ordered Mg₀.₅Zn₀.₅O (R3m, rhombohedral), +1.6% isotropic strain within the (0001) plane; LDA; calculated E_g (direct): 1.608 eV [experiment: Mg0.5Zn0.5O (alloy, P63mc): band gap 4.5 eV (film)]
ordered InP₀.₆As₀.₄ (I4̄m2, tetragonal); LAK; calculated E_g (direct): 0.853 eV [experiment: InP0.6As0.4 (alloy, F-43m): band gap 0.93 eV (film, 4 K, photoluminescence)]
ordered In₀.₆₂₅Al₀.₃₇₅N (C2/m, monoclinic), +0.5% isotropic strain within the (010) plane; HSE06@PBE; calculated E_g (direct): 2.240 eV
GeIn₂O₇Si (Cm, monoclinic), +2.4% isotropic strain within the (001) plane; HSE06@PBE; calculated E_g (direct): 4.022 eV
HfZrO4 (P-4m2), at 3 GPa; LAK; calculated E_g (direct): 5.030 eV
In3AlP2As2 (Cm); GW (G0W0@PBE); calculated E_g (direct): 1.263 eV
Be₄La₂O₁₀ScY (P1, triclinic); revPBE; calculated E_g (direct): 4.311 eV
Hf2SSe3 (P3m1), +1.2% uniaxial strain along [11-20]; PBE+D3(BJ); calculated E_g (direct): 1.144 eV [experiment: unstrained Hf2SSe3 (alloy, P-3m1): band gap 1.35 eV (300 K, optical absorption edge)]